Computed values

| Crystal | Space group | System | Method | Result | expt. |
|---|---|---|---|---|---|
| ordered PdAl0.25Ga0.75 | Im-3m | - | PBEsol | computed bandgap energy 0.00 eV | - |
| ordered In0.5Ga0.5S0.25Se0.75 | Pm | -3% biaxial strain in the (001) plane | r2SCAN+D3(BJ) | E_strain 16.17 meV atom⁻¹; avg. in-plane stress (+ = tension) -3.462 GPa | - |
| indium monosulfide | R3m | on the lattice of InSe | r2SCAN+D3(BJ) | mean nearest-neighbour (NN) spacing 2.565 Å; mean S-site bond distance (CN = 3) 2.565 Å | - |
| ordered Sr0.5Ca0.5O | P4/mmm | - | PBEsol | V/N 15.3 Å³ per atom | - |
| Cd2GeTe4 | I-4 | - | RS-DDH | computed minimum vertical band gap 1.209 eV | - |
| YBiV2O8 | I-4m2 | - | HSE06 | computed bandgap energy 4.18 eV | Bi0.5Y0.5VO4 (alloy, I41/amd): band gap = 2.7 eV (diffuse reflectance onset) |
| BeZnI2Br2 | C2 | - | rVV10 | average electron effective mass 0.39 m0 | - |
| FrCs2I3Br6 | C2/m | - | r2SCAN | V/N 41.2 Å³ per atom | - |
| Li2ThGeSe4 | P2/m | on the lattice of Li2ThSnSe4 | HSE06 | computed bandgap energy 1.93 eV | - |
| Y2ZnNiB2N2 | P-4m2 | - | PBEsol | computed bandgap energy 0.00 eV | - |
| HfRu2As2 | I4/mmm | - | HSE06 | D(E) averaged from about 0.2 eV below to about 0.2 eV above E_F 0.305 states/eV per atom | - |
| B4N3As | P3m1 | +1.2% biaxial strain in the (0001) plane | SCAN | computed bandgap energy 0.00 eV | - |